PW91 gives the (11-20) facet of Al1 As1 In2 P2 [#156] (8.3 Å slab) an ionization energy of 5.3 eV.

HSE06@PBE gives a sheet of 2H-WTe2 [P63/mmc] (4 layers) (remark: doubtful: the step to a band edge, which was taken from another method's bands, may not hold here) a calculated band-gap energy of 1.3 eV. Experimentally, WTe2 (1T' monolayer, Pmn21) has a band gap of 0.06 eV (monolayer, film, doped, ARPES).

GGA-PBEsol predicts that a (10-10)-oriented film of Re1 Si1 Ti1 (~8 Å thick, indexed on the ordered crystal's axes, outermost Re replaced by Co) (remark: doubtful) has a near-Fermi-level density of states (DOS, window half-width ≈ 0.2 eV) of 0.335 states/eV per atom.

revTPSS gives the (110) facet of Cd1 Te1 (13.8 Å slab) a conduction band minimum below the vacuum level of 3.8 eV. Measurements on Cd1 Te1 (cubic, F-43m) find an electron affinity of 4.28 eV.

revPBE+D3(BJ) gives P substituting for O (site 1 of 2) in PbAl2SnO6 [R3] (8.33% P) a total spin magnetic moment of the cell of 1 Bohr magnetons and a max. atomic spin moment ms of 0.242 Bohr magnetons.

PET-MAD-S 1.6 (machine-learned potential) predicts that a neutral Al_i center in Al1 C1 Nb1 Ti1 [#164] (32-atom supercell, elemental reference states) has a ΔEf of 1.5 eV.

HSE06@PBE predicts that the (001) surface of InGaAlN3 [P21] (9.8 Å film) has an ionization energy of 7.0 eV.

PBEsol+U gives a (010)-oriented film of Cd2 O4 Sn1 (roughly 10 Å in thickness, outermost Cd sites occupied by Ge) an ionization energy of 6.0 eV.

revPBE+D3(BJ) gives In6 La1 Li1 [#123] a near-Fermi-level density of states (DOS, window half-width ≈ 0.4 eV) of 0.454 states/eV per atom.

PBE+D3(BJ) predicts that a 2D sheet of Cl2 Hf1 N2 Zr1 [#160] (number of layers: 3) has an ionization energy of 6.5 eV.

GGA-PBEsol predicts that a Pd_Ni center (next to 1 Ge, 6 Ni and 6 Si) in Ge1 Ni4 Si3 [#146] (doped with 12.5% palladium) has a lattice parameter a of 6.411 Å, a c-axis lattice parameter of 8.028 Å, a mean distance between the dopant and its 13 nearest neighbours of 2.656 Å and a relative change in volume per atom of 3.162 %.

r²SCAN predicts that GaInO3 [R32] has an E_form of -1.9 eV atom⁻¹.